Calculations on cubic SnHfSr2O6 [Fm-3m] with r2SCAN yield a volume per atom of 13.6 Å3/atom.
With PBEsol, we obtain for tetragonal GaIn2AlAs4 [P-42m] (+0.8% uniaxial strain along [001]) an energy difference ΔE with respect to the unstrained lattice of 0.294 meV atom⁻¹ and a stress along the uniaxial loading direction (positive for tension) of 0.482 GPa.
With r2SCAN+rVV10, we obtain for hexagonal MoW3S8 [P-6m2] (at 8 GPa) a calculated Eg^dir of 1.789 eV. In the lab, Mo0.25W0.75S2 (alloy, P63/mmc) shows an optical gap of 1.9 eV (1 layer, reflectance contrast at room temperature).
Calculations on cubic cesium tin bromide (-1% biaxial strain in the (110) plane) with PBEsol yield an energy difference ΔE with respect to the unstrained lattice of 0.977 meV atom⁻¹ and an average in-plane stress (σxx + σyy)/2 (tensile > 0) of -0.377 GPa.